DFT results

PdSn3P4 (Amm2) was studied in SevenNet-l3i5 (machine-learned potential), where its volume equals 24.6 A^3/atom. ZnIn2GeN4 (I-42m) was studied in B1WC, where its volume equals 13.1 A^3/atom. Cu2ZnGeS3Te (P1) (at 2 GPa) was studied in PET-OMat-S+D3(BJ) (machine-learned potential), where its volume equals 19.6 A^3/atom. Within PET-OMAD-S (machine-learned potential), Ag6AsPTe8 (Pm) is found to have a volume of 29.9 A^3/atom. Au4Ag4Sn (I4/mmm) was studied in HSE06, where its volume equals 18.2 A^3/atom. Mo2ReSnS8 (Pmm2) (Pmm2 ordering, 0% unlike pairs) was studied in rVV10, where its volume equals 19.7 A^3/atom. Within HSE06, La5Pb2O12 (C2/m) is found to have a volume of 16.3 A^3/atom. RbLi2BrCl2 (Immm) (+0.8% axial strain in the [010] direction) was studied in SevenNet-l3i5 (machine-learned potential), where its volume equals 25.5 A^3/atom. Within r²SCAN, TaCo2Al5 (I4/mmm) is found to have a volume of 13.5 A^3/atom. Within r²SCAN, Sn3Zn2Te5 (R-3m) (at 6 GPa) is found to have a volume of 25.8 A^3/atom. Within PET-OMat-S+D3(BJ) (machine-learned potential), C17H22O5S (P1) (pressurized to 6 GPa) is found to have a volume of 7.2 A^3/atom. Measurements on C17H22O5S (P1) at ambient pressure find a volume of 9.11 Å³/atom (100 K, diffraction). Within PET-OMAD-S (machine-learned potential), Pb2SnCdTe4 (R3m) (R3m ordering, 30% unlike pairs) is found to have a volume of 31.1 A^3/atom.